| Compound | Space group | Case | lab value | Theory | Remark | Work function Φ [eV] |
|---|---|---|---|---|---|---|
| B20 ruthenium monosilicide | - | (0 0 1) surface, 7.1 Å thick | - | HSE | doubtful | 4.69 |
| C16 CuAl2 | - | (1 0 1) surface, 7.6 Å thick | - | GGA-PBE | - | 4.44 |
| rutile MoO2 | P42/mnm | (100) surface, 11.7 Å film | MoO2 (monoclinic distorted rutile, P21/c): work function = 5.15 eV (VLEED) | LDA | doubtful | 4.93 |
| orthorhombic MoWSi4 | Cmmm | (1 0 0) surface, 9.0 Å thick | - | GGA-PBEsol | - | 4.38 |
| Ag | - | (0001) film, about 12 Å thick, with Al for the outermost Ag | - | BLYP | - | 3.54 |
| tetragonal RuVN | I-4m2 | (1 0 0) surface, 6.1 Å thick | - | r²SCAN | - | 4.18 |
| tetragonal Al2NiMn | P4/mmm | (1 1 0) surface, 5.9 Å thick | - | LDA | - | 4.92 |
| hexagonal NbSSe | P63mc | two-dimensional (2D) nanosheet, 4-layer stack | - | GGA-PBE | doubtful | 5.86 |
| face-centered cubic gold | - | (1 1 1) surface, 4.7 Å thick | work function = 5.3 eV (single crystal, (111) face) | GGA-PBE | - | 5.34 |
| WC-type niobium mononitride | - | (11-20) surface, 8.9 Å thick | NbN (phase not stated): work function = 3.92 eV | GGA-PBEsol | - | 4.15 |
| Li4RhH4 | I4/m | (001) surface, 4.1 Å film | - | LDA | - | 2.87 |
| Ni3Sn2Sb2 | C2/m | (001) surface, 15.4 Å film | - | GGA-PBEsol | - | 4.47 |
| B2 PdCu | Pm-3m | (110) surface, 6.3 Å film | - | GGA-PBE | - | 5.02 |
| cubic Re2TaTi | Fm-3m | (1 1 0) surface, 4.5 Å thick | - | r²SCAN | - | 4.63 |
| monoclinic Al7Co | P2/m | (1 1 0) surface, 9.6 Å thick | - | LDA | - | 4.19 |
| Bi2Sb4Te9 | - | neutral antimony vacancy (site 1 of 4) in a sheet, calculated in a cell of 30 atoms | - | r²SCAN | doubtful | 5.31 |
| hexagonal Rh2Th | P63/mmc | (10-10) surface, 8.1 Å thick | - | r²SCAN | - | 3.33 |
| orthorhombic NbTiSi4 | Amm2 | (0 1 0) surface, 3.5 Å thick | - | RPBE | - | 4.54 |
| Si2CGe | P3m1 | (11-20) surface, 5.2 Å film | - | GGA-PBE | - | 4.60 |
| tantalum metal | - | film, in (001) orientation,, ~10 Å thick, outermost Ta replaced by Ti | - | GGA-PBE | - | 3.26 |
| rhombohedral ZrSiC2 | R3m | (11-20) surface, 5.0 Å thick | - | GGA-PBEsol | - | 3.30 |
| trigonal VWN2 | P-3m1 | (10-10) surface, 4.9 Å thick | - | WC | - | 4.60 |
| orthorhombic Hf3CN2 | Immm | (0 0 1) surface, 14.5 Å thick | - | GGA-PBEsol | - | 2.90 |
| tantalum trialuminide | - | film, in (100) orientation,, ~8 Å thick, outermost Al replaced by Pd | - | GGA-PBE | - | 4.52 |